Computed values

Calculations on Pb2ZrGeO6 [Amm2] (biaxially strained by -2.4% in the (100) plane) with PET-MAD-S 1.6 (machine-learned potential) yield a mean atomic volume of 13.3 Å³ per atom. With PET-MAD-S 1.6 (machine-learned potential), we obtain for Rh2CdSn [Fm-3m] a mean atomic volume of 16.5 Å³ per atom. With PBEsol, we obtain for ordered Cd0.5Zn0.5S [P-4m2] a mean atomic volume of 21.8 Å³ per atom. With PBEsol, we obtain for MoIn4 [Immm] a mean atomic volume of 23.3 Å³ per atom. With PBE, we obtain for LuTaO4 (lutetium tantalum oxide) [P-4m2] a mean atomic volume of 11.5 Å³ per atom. Experimentally, LuTaO4 (P2/c) has a volume of 11.92 Å³/atom (diffraction). With SevenNet-l3i5 (machine-learned potential), we obtain for SrRuSe3 (strontium ruthenium selenide) [Pm-3m] a mean atomic volume of 25.6 Å³ per atom. With PBE, we obtain for Mn3InN [Pm-3m] a mean atomic volume of 11.7 Å³ per atom. Calculations on lonsdaleite Ge with GFN1-xTB (tight binding) yield a mean atomic volume of 24.3 Å³ per atom. In experiments on Ge (Fd-3m), the volume is 22.63 Å³/atom (diffraction). Calculations on TaVN2 (tantalum vanadium nitride) [P-6] (P = 4.5 GPa) with LDA yield a mean atomic volume of 9.9 Å³ per atom. Calculations on CdZn2O3 (cadmium zinc oxide) [P63mc] with PBE yield a mean atomic volume of 13.8 Å³ per atom. Calculations on NbMo3N4 (niobium molybdenum nitride) [P-6m2] (P-6m2-ordered, unlike-pair fraction 12%) with r2SCAN yield a mean atomic volume of 10.2 Å³ per atom. Calculations on Ti4Co3Ni5Sn4 intermetallic [P-43m] with PBE yield a mean atomic volume of 14.2 Å³ per atom. With rigid-ion Morse (force field), we obtain for SnSi3O8 [Pmm2] (+2% uniaxial strain along [001]) a mean atomic volume of 9.3 Å³ per atom. With PBEsol, we obtain for Fe [I4/mmm] a mean atomic volume of 10.2 Å³ per atom. In the lab, Fe (Im-3m) shows a volume of 11.77 Å³/atom (300 K, diffraction). Calculations on In2GaAlN4 [Pm] (-1% uniaxial strain along [001]) with PBEsol yield a mean atomic volume of 13.1 Å³ per atom. Calculations on cubic perovskite PbSnO3 (P = 3 GPa) with PET-OMat-S (machine-learned potential) yield a mean atomic volume of 13.8 Å³ per atom. As measured, PbSnO3 (Fd-3m) at ambient pressure has a volume of 15.39 Å³/atom (diffraction). With MEAM (force field), we obtain for B2 CoAl (+1.5% [001] uniaxial strain) a mean atomic volume of 11.8 Å³ per atom. With PBEsol, we obtain for ordered NiGe0.5Si0.5 [Pmn21] a mean atomic volume of 12.5 Å³ per atom. Calculations on CuGaF4 (copper gallium fluoride) [Cmmm] with PBE+D3(BJ) yield a mean atomic volume of 12.7 Å³ per atom. Calculations on Zn4Te2SSe [Amm2] with PBE+D3 yield a mean atomic volume of 24.9 Å³ per atom. With Stillinger-Weber (force field), we obtain for CdHgZn2S4 (cadmium mercury zinc sulfide) [Cm] a mean atomic volume of 22.2 Å³ per atom. Calculations on ordered Sn0.5Ge0.5O2 [Cmmm] (biaxially strained by +1.5% in the (001) plane) with rigid-ion Morse (force field) yield a mean atomic volume of 10.9 Å³ per atom. Calculations on H2YGaO4 [Pm] with PBE yield a mean atomic volume of 10.0 Å³ per atom. With PET-OMAD-S (machine-learned potential), we obtain for HfNb2Mo3N6 (hafnium niobium molybdenum nitride) [P-6m2] (P-6m2-ordered, unlike-pair fraction 33%) a mean atomic volume of 10.2 Å³ per atom. Calculations on HfSiO4 [I41md] (at 15 GPa) with BLYP yield a mean atomic volume of 10.0 Å³ per atom. In the lab, HfSiO4 (I41/amd) at ambient pressure shows a volume of 10.73 Å³/atom (diffraction). Calculations on Zn4As3 (zinc arsenide) [R-3m] with PBEsol yield a mean atomic volume of 17.5 Å³ per atom. Calculations on ordered W0.5Mo0.5Se2 [P-6m2] (biaxially strained by +2% in the (0001) plane) with PET-MAD-S 1.6+D3(BJ) (machine-learned potential) yield a mean atomic volume of 21.5 Å³ per atom. With r2SCAN+D3(BJ), we obtain for LiZnAuSn intermetallic [F-43m] a mean atomic volume of 17.0 Å³ per atom. Calculations on TiSnS4 (titanium tin sulfide) [Imma] (+0.5% [001] uniaxial strain) with PBE yield a mean atomic volume of 22.5 Å³ per atom. Calculations on TaVH (tantalum vanadium hydride) [Cm] (biaxially strained by -3% in the (001) plane) with PET-OMat-S (machine-learned potential) yield a mean atomic volume of 11.2 Å³ per atom. With PBEsol, we obtain for Co3RuSi4 (cobalt ruthenium silicide) [R3] a mean atomic volume of 11.2 Å³ per atom. Calculations on Hf2Sn2S5Se3 [Pm] with r2SCAN+D3(BJ) yield a mean atomic volume of 24.1 Å³ per atom.